Calculated properties

Within DFT-r2SCAN, monoclinic In7 Sn3 (C2/m) is found to have a L* of 92, a CIELAB a* of 0.00, a color parameter b* of 1 and a metric chroma C*_ab of 1.

Within DFT-r2SCAN, IrCuGa3 (C2/m) is found to have a shear modulus μ of 52.9 GPa, a Young's modulus of 140 GPa, a Poisson's ratio ν of 0.32, a theoretical density of 10 g cm⁻³, a bulk modulus of 130 GPa and an elastic anisotropy index Aᵁ of 0.36.

Within DFT-r2SCAN, ScVRu2 (P4/mmm) is found to have an atomic volume of 14.7 Å³/atom.

trigonal Ca1 F9 Mn2 Rb3 (P-3m1) was studied in r2SCAN+U, where its T_N equals 21 K, its mean-field critical temperature equals 49 K, its Weiss temperature θ_W equals -51 K, its spin-wave bandwidth equals 5.1 meV, its maximum spin-wave velocity equals 1.9 km/s and its lowest magnon propagation speed equals 0.47 km/s.

As measured, La2 Pb1 Pd2 (P4/mbm) has a volume of 24.87 Å³/atom (diffraction). Within DFT-r2SCAN, tetragonal La2 Pb1 Pd2 (P4/mbm) is found to have an atomic volume of 25.3 Å³/atom.

orthorhombic molybdenum diphosphide (MoP2) (Cmc2_1) was studied in DFT-r2SCAN, where its volume-specific absorption cross-section σ_abs/V of a small sphere in H₂O (400–700 nm) equals 6.7 μm²/μm³ and its volume-specific absorption cross-section σ_abs/V of a small sphere in H₂O (700–1350 nm) equals 2.1 μm²/μm³.

Within DFT-r2SCAN, tetragonal Ge4 Pt3 Ti1 Y2 (P-4m2) is found to have an ε_2 at 0.5 eV excluding the intraband (Drude) term of 55, an ε_2 at 0.75 eV excluding the intraband (Drude) term of 38, an ε_2 at 1 eV excluding the intraband (Drude) term of 27, an ε_2 at 1.25 eV excluding the intraband (Drude) term of 25, an ε_2 at 1.5 eV excluding the intraband (Drude) term of 25 and an ε_2 at 2 eV excluding the intraband (Drude) term of 18.

trigonal Cl6 In1 Rb1 Th1 (P-31c) was studied in r2SCAN+rVV10, where its calculated E_g^dir (with SOC) equals 3.49 eV.